crystal & symmetry & system & measured & theory & remark & calculated energy band gap [eV] \\
\hline
cubic barium zirconium oxide & - & biaxially strained by +2.4% in the (110) plane, cell otherwise fixed & unstrained BaZrO3 (Pm-3m): band gap 5.1 eV (powder, UV-vis diffuse reflectance) & HSE06@PBE & - & 4.75 \\
rhombohedral MgZnO2 & R-3m, rhombohedral & -2.25% axial strain in the [0001] direction & MgZnO2 (alloy, P63mc): band gap 4.5 eV (film) & DFT-PBEsol & - & 2.65 \\
orthorhombic Zn7S3Se2Te2 & Imm2, orthorhombic & - & - & DFT-PBE & - & 0.87 \\
rhombohedral Ca3AsPO8 & R3m, rhombohedral & - & - & GLLB-SC & - & 7.48 \\
trigonal ScInAl2N4 & P3m1, trigonal & biaxial ε∥ = -3%, (10-10) plane & - & AM05 & - & 1.60 \\
GeSn2N4 & I-42d & at 16 GPa & - & HSE06@PBE & - & 2.50 \\
orthorhombic SrMgH4 & Cmc2_1, orthorhombic & external pressure of 2 GPa & - & HSE06@PBE & - & 3.63 \\
orthorhombic In6Ga2Te7S & Amm2, orthorhombic & - & - & DFT-r2SCAN & - & 0.20 \\
trigonal ScAlN2 & P3m1, trigonal & -3.6% axial strain in the [11-20] direction & - & GW (G0W0@PBEsol) & - & 4.27 \\
ilmenite CdSnO3 & R-3 & +0.8% uniaxial strain along [0001] & unstrained CdSnO3 (ilmenite, R-3): band gap 3.07 eV & HSE06@PBE & - & 2.68 \\
tetragonal Ba2RuTaO6 & P4/mmm, tetragonal & biaxial ε∥ = +2%, (001) plane & - & DFT-PBEsol & - & 0.00 \\
rhombohedral Ni4GeSi3 & R3, rhombohedral & biaxial ε∥ = +1.5%, (0001) plane & - & DFT-PBE & - & 0.00 \\
orthorhombic SnSi4 & Imma, orthorhombic & - & - & DFT-PBE & doubtful: the gap is so narrow that the bands may be crossed or inverted & 0.07 \\
tetragonal AISe & P4/nmm, tetragonal & biaxially strained by +3% in the (001) plane, cell otherwise fixed & unstrained AgInSe2 (chalcopyrite, I-42d): band gap 1.2 eV (direct) & RPBE & - & 0.00 \\
trigonal Hf5S2Se8 & P-3m1, trigonal & - & HfS0.4Se1.6 (alloy, CdI2-type layered hexagonal, P-3m1): band gap 1.35 eV (300 K, optical absorption) & PBE+D3(BJ) & - & 0.28 \\
orthorhombic Si2GeO6 & C222, orthorhombic & - & - & HSE06@PBE & - & 6.40 \\
trigonal MgZn2O3 & P3m1, trigonal & biaxial ε∥ = -2%, (0001) plane & MgZn2O3 (alloy, P63mc): band gap 3.99 eV (film, optical transmission) & HSE06@PBE & - & 3.10 \\
indium triiodide & - & isolated sheet & - & GLLB-SC & - & 3.15 \\
Al3GaO6 & R3 & - & Al3GaO6 (alloy, R-3c): band gap 7.88 eV (film, XPS energy-loss onset) & DFT (LDA) & - & 4.35 \\
monoclinic Ga3B3N5As & Cm, monoclinic & +2.4% axial strain along [100] at fixed cross-section & - & HSE06@PBE & - & 1.21 \\
orthorhombic Fe2Co3Pt3 & Fmmm, orthorhombic & with the lattice vectors of Fe2Co3Ni3 & - & DFT-PBEsol & - & 0.00 \\
rhombohedral Y2ScInN4 & R3m, rhombohedral & biaxial ε∥ = -3%, (0001) plane & - & DFT (LDA) & - & 0.48 \\
trigonal Co3Cu4Pt & P3m1, trigonal & - & - & PW91 & - & 0.00 \\
orthorhombic Ta6ZrC7 & Immm, orthorhombic & - & - & r2SCAN+rVV10 & - & 0.00 \\
half-Heusler ScPdSb & F-43m, cubic & biaxially strained by +2.25% in the (110) plane, cell otherwise fixed & unstrained ScPdSb (F-43m): band gap 0.23 eV & HSEsol & - & 0.36 \\
CdZnO2 & P4/nmm & on the lattice of GeZnO2 & - & WC & - & 0.00 \\
Ge8SSe3Te4 & Pm & +0.8% uniaxial strain along [010] & - & HSE06@PBE & - & 0.72 \\
tetragonal SrCaNb2O6 & P4/mmm, tetragonal & - & - & revPBE & - & 0.00 \\
orthorhombic CdSn2ZnO4 & Pmm2, orthorhombic & external pressure of 6 GPa & - & r2SCAN+D3(BJ) & - & 0.00 \\
CdZnCl4 & - & isolated sheet, in-plane εxx = εyy = +1% & - & DFT-HSE06 & - & 5.45 \\
wurtzite cadmium(II) telluride & P6_3mc, hexagonal & -1.5% axial strain in the [0001] direction & CdTe (P63mc): band gap 1.47 eV (film, UV-Vis absorption) & B3LYP & - & 1.66 \\
Mg4HfSiO8 & C2/m & -1% uniaxial strain along [010] & - & DFT-PBE & - & 3.26 \\